First-principles data

## Hf3Se2Te4 (P-3m1, no. 164)
vdW-DF3-opt1 results
density of states within about 0.2 eV of the Fermi level: 0.275 states/eV per atom

## SnCuO2 (C2/m, no. 12)
optB88-vdW results
net magnetic moment: 0.00 μB per atom

## MgWMn2B4 (Pmmm), on the lattice of MgCrMn2B4
WC results
density of states within about 0.2 eV of the Fermi level: 0.446 states/eV per atom

## carbon bisulfide (CS2) (P42/mnm, no. 136), pressurized to 1.5 GPa
HISS results
calculated band gap: 3.52 eV

## Zn3Sn2HgO6 (P4mm, no. 99)
rev-vdW-DF2 results
volume: 15.1 Å³ per atom

## stannite CZGeS (I-42m, no. 121), uniaxially strained by +2% along [001]
HSE06 results
calculated smallest direct gap: 1.793 eV
median energy of the optical transitions: 6.887 eV
energy relative to the unstrained cell: 1.412 meV/atom
uniaxial stress, positive in tension: 1.134 GPa
expt.: unstrained Cu2ZnGeS4 (stannite, I-42m): band gap 2.25 eV (300 K, direct)

## Pt3Zr2SSe9 (Cm, no. 8)
rev-vdW-DF2 results
remark: doubtful: the gap is so narrow that the bands may be inverted
mean electron effective mass: 0.67 electron masses

## B2 lanthanum monophosphide
PBEsol+D3 results
remark: doubtful
mean Fermi velocity: 3.680 10⁵ m/s

## Ni5Sc (P6/mmm, no. 191), [1-100], [11-20] shear strain component = +6.75%
PBEsol results
net magnetic moment: 0.20 μB per atom

## Bi2Al2Ca (P63/mmc, no. 194)
PBEsol results
volume: 29.9 Å³ per atom

## Pd2Pt6Zr (Imm2)
PET-MAD-S 1.6 (machine-learned potential) results
bulk modulus: 194 GPa

## ZnRh2Nb (I4/mmm, no. 139)
rSCAN results
calculated band gap: 0.00 eV

## C3H8ClNO4 (P21/c, no. 14), pressurized to 4 GPa
HSE06+D3 results
lattice constant a: 7.877 Å
lattice constant b: 7.415 Å
lattice constant c: 9.241 Å
density: 1.976 g/cm³
mean distance to the nearest neighbour: 1.166 Å
shortest distance from N to its first shell of neighbours: 1.022 Å
expt.: C3H8ClNO4 (P21/c): a = 8.1, b = 8.269, c = 9.997 Å (single crystal, 293 K, single-crystal X-ray diffraction, on the paper's own axes)

## Ca6Cd2N (Fm-3m), +1% biaxial strain in the (111) plane, other dimensions held
r²SCAN+SOC results
calculated band gap: 0.00 eV

## AlCuIrNb (P42/mmc, no. 131)
PET-OMat-S (machine-learned potential) results
volume: 15.0 Å³ per atom

## Pt2Sn2TaSe10 (P-3m1, no. 164), uniaxial strain ∥ [1-100]: +1.6%, transverse dimensions constant
r²SCAN+D3(BJ) results
mean distance to the nearest neighbour: 2.608 Å
shortest distance from Sn to its first shell of neighbours: 2.686 Å
longest distance from Sn to its first shell of neighbours: 2.705 Å

## NiAs-type magnesium telluride (P63/mmc, no. 194)
HSE06 results
lattice constant a: 4.196 Å
lattice constant c: 6.830 Å
density: 4.844 g/cm³
mean distance to the nearest neighbour: 2.964 Å
shortest distance from Mg to its first shell of neighbours: 2.964 Å
longest distance from Mg to its first shell of neighbours: 2.964 Å
expt.: MgTe (wurtzite, P63mc): density 3.85 g/cm³

## C10H14O4Pt (P-1, no. 2), +0.5% (001) biaxial strain
r²SCAN+rVV10 results
remark: doubtful
hole mass (harmonic mean over directions): 2.276 m_e

## GaHgBr4 (P-1, no. 2), +1.5% (001) biaxial strain
HSE06+D3 results
calculated smallest direct gap: 3.555 eV
energy relative to the unstrained cell: 0.183 meV/atom
mean in-plane stress, positive in tension: 0.191 GPa

## AgNi3Au3In3 (P3m1)
PBEsol results
volume: 17.2 Å³ per atom

## BiNiPbF (P4/nmm, no. 129), uniaxially strained by +0.75% along [001]
r2SCAN results
reflectance at 589 nm: 47.96 %
refractive index at 589 nm: 3.099
extinction coefficient at 589 nm: 2.650
refractive index at 193 nm: 1.000
extinction coefficient at 193 nm: 1.774

## zirconium oxide (ZrO2) (P42/nmc, no. 137), [001], [110] shear strain component = +2.25%
r2SCAN results
mean electron effective mass: 0.83 electron masses

## Ge2SnC2 (C2/m, no. 12)
PBEsol results
volume: 14.6 Å³ per atom

## IrTi5 (P4/mmm, no. 123)
PBEsol results
density of states within about 0.2 eV of the Fermi level: 1.267 states/eV per atom